Calculated properties

* HfPbGeO$_5$ (C2/c): r²SCAN V/N 14 Å³ per atom
* sodium barium cerium sulfide NaBa$_2$CeS$_4$ (P2/m): r²SCAN+rVV10 V/N 28 Å³ per atom
* Mg-Ga-Sn compound Mg$_8$Ga$_3$Sn$_2$ (Cmmm): r²SCAN V/N 23 Å³ per atom
* AmAt$_3$ (R$\bar{3}$): r²SCAN+rVV10 V/N 46 Å³ per atom
* potassium copper osmium oxide K$_2$Cu$_2$OsO$_6$ (R$\bar{3}$m): r²SCAN V/N 14 Å³ per atom
* niobium palladium selenide Nb$_2$Pd$_3$Se$_8$ (Pbam): r²SCAN V/N 23 Å³ per atom
* SnMo6S8 (R-3): r²SCAN V/N 19 Å³ per atom; vs measured: volume = 18.54 Å³/atom (diffraction)
* Au-Ag-Sn compound Au$_2$AgSn (Fm$\bar{3}$m): r²SCAN V/N 19 Å³ per atom
* MgRh2P (Cmcm): r²SCAN V/N 14 Å³ per atom
* RhAgIn2 (P4/mmm): r²SCAN V/N 18 Å³ per atom
* yellow indium(I) chloride: r²SCAN+rVV10 V/N 28 Å³ per atom; vs measured: volume = 29.56 Å³/atom (diffraction)
* Pb$_3$Cr$_2$P$_4$O$_{16}$ (P2$_1$/c): r²SCAN+U V/N 13 Å³ per atom; vs measured: volume = 13.24 Å³/atom (293 K, diffraction)
* KAgSc2Br8 (P2/m): r²SCAN+rVV10 V/N 30 Å³ per atom
* potassium strontium plutonium oxide K$_3$Sr$_2$PuO$_6$ (C2/m): r²SCAN V/N 17 Å³ per atom
* lanthanum ruthenium antimonide La$_5$Ru$_2$Sb (I4/mcm): r²SCAN V/N 29 Å³ per atom
* (H3O)2SnF6·2H2O (P21/c): r²SCAN+rVV10 V/N 10 Å³ per atom
* cesium platinum fluoride Cs$_2$PtF$_5$ (P4/mmm): r²SCAN V/N 22 Å³ per atom
* orthorhombic BaLaNiS₃ (Cmcm, orthorhombic): r²SCAN+rVV10 V/N 24 Å³ per atom
* V-Mo-Mn compound V$_5$Mo$_4$Mn (P4/mmm): r²SCAN V/N 14 Å³ per atom
* thallium silver copper chloride Tl$_2$AgCuCl$_4$ (I$\bar{4}$2m): r²SCAN+rVV10 V/N 24 Å³ per atom
* W-Be compound WBe$_{12}$ (I4/mmm): r²SCAN V/N 8 Å³ per atom
* lead gadolinium aluminum oxide Pb$_2$GdAl$_3$O$_8$ (Pn$\bar{3}$m): r²SCAN V/N 15 Å³ per atom; vs measured: volume = 15.04 Å³/atom (diffraction)
* cadmium technetium chloride CdTcCl$_6$ (P$\bar{3}$1m): r²SCAN+rVV10 V/N 26 Å³ per atom
* NaAg2ICl8 (P2/m): r²SCAN+rVV10 V/N 27 Å³ per atom
* lanthanum tin carbide La$_5$Sn$_3$C (P6$_3$/mcm): r²SCAN V/N 31 Å³ per atom
* Pd6Au2Sn (P42/mnm): r²SCAN V/N 16 Å³ per atom
* lanthanum cobalt palladium phosphide LaCoPdP$_2$ (P4/nmm): r²SCAN V/N 16 Å³ per atom
* Sr-Ag-Zn compound Sr$_2$Ag$_3$Zn (Fmmm): r²SCAN V/N 26 Å³ per atom
* Sc-Ti-Ni compound Sc$_2$TiNi$_3$ (Immm): r²SCAN V/N 15 Å³ per atom
* Ga-Bi compound Ga$_3$Bi (Pm$\bar{3}$m): r²SCAN V/N 23 Å³ per atom
* Ca-Cu-Ag-Sn compound CaCuAgSn$_2$ (I$\bar{4}$m2): r²SCAN V/N 23 Å³ per atom
* hafnium tin silicide Hf$_4$SnSi (P4/mcc): r²SCAN V/N 20 Å³ per atom